Calculated properties

Cd3 Si1 Te1 (#47) by DFT-LDA -> volumetric mass density 6.933 g/cm^3, average nearest-neighbor distance 2.747 Å, lattice parameter a 3.014 Å, cell parameter along the b axis 5.275 Å, length of lattice vector c 7.427 Å, mean first-shell distance ⟨R⟩ for the Cd site 2.856 Å
Al1 B1 N2 (#160), (0001) in-plane biaxial strain of +1% by PET-OMat-S (machine-learned potential) -> strain energy per atom 2.714 meV per atom, mean biaxial stress (tension positive) 5.202 GPa
Hg3ZnTe4 (P-4m2) by PET-OMAD-S (machine-learned potential) -> E_form -0.19 eV per atom
tetragonal BaTiO3 (P4mm), +2.4% biaxial strain in the (110) plane, other dimensions held by DFT (PBE) -> theoretical minimum direct energy gap 2.284 eV; vs lab value: unstrained BaTiO3 (tetragonal, P4mm): smallest direct gap 3.13 eV (single crystal, 298 K, from k^2 extrapolation, optical absorption edge)
Lu2CdS4 thiospinel by DFT (PBEsol) -> G_H 24.51 GPa, Hill Young's modulus E_H 66.18 GPa, C11 95.24 GPa, C12 62.63 GPa, C44 32.21 GPa, Poisson's ratio (Hill) 0.350
Cs2 F6 Ti1 (#164) by DFT (r2SCAN) -> atomic volume 18.4 Å^3/atom; vs lab value: volume 18.59 Å³/atom (295 K, diffraction)
Mg1 O1 (#225), +1.5% uniaxial deformation along [110] by DFT (PBE) -> hole effective mass (harmonic mean over directions) 0.840 mₑ, strain energy per atom 1.805 meV per atom, σ (uniaxial, tension positive) 4.215 GPa
Al1 Br1 Cu1 N1 (#160) by PET-OMat-S (machine-learned potential) -> compression modulus 44 GPa